Simulation summary

Formula, Space group, System, observed, Method, Remark, Result
Sn6W6Lu, P6/mmm, -, -, PBE, -, calculated energy gap 0.00 eV
yttrium orthoniobate, I-4m2, -, -, r²SCAN, doubtful, CBM effective mass 0.49 m_0
LiPdGaF6, P-31c, -, "a = 5.057, c = 9.237 Å (single crystal, single-crystal four-circle diffractometry)", r²SCAN, -, lattice parameter a 5.066 angstrom; c lattice constant 9.166 angstrom; calculated density 4.843 g/cm^3; ⟨dNN⟩ 1.942 angstrom
Ge3C, P-4m2, "(110) plane strained biaxially by +2.4%, remaining dimensions unchanged", -, PBE, -, D(E) averaged from about 0.2 eV below to about 0.2 eV above EF 0.093 states/eV per atom
ScInN2, P4/nmm, -, -, AM05, -, CBM effective mass 0.30 m_0
NbZr2S6, P-3m1, at 3 GPa, -, r²SCAN+rVV10, -, V/N 20.3 Å3/atom
LuYO3, P3m1, -, -, revTPSS, -, V/N 13.0 Å3/atom
ordered Sn0.25Ge0.25Si0.5O2, C2, "(001) plane strained biaxially by +3.6%, remaining dimensions unchanged", -, PBEsol, -, calculated min. direct gap 3.392 eV
InAgRb2Cl6 double perovskite, -, -, -, HSE06@PBE, -, calculated min. direct gap 2.236 eV
Pt2TeSe3, P2/m, +1% biaxial strain in the (001) plane, -, LDA, doubtful, D(E) averaged from about 0.4 eV below to about 0.4 eV above EF 0.292 states/eV per atom
NbTaCN, P3m1, -, -, PET-OMat-S (machine-learned potential), -, ΔEf -0.76 eV atom⁻¹
ordered Sn0.5Si0.5O2, R-3m, pressure: 2 GPa, -, PBEsol, doubtful, hole conductivity effective mass (directional harmonic mean) 3.648 m_0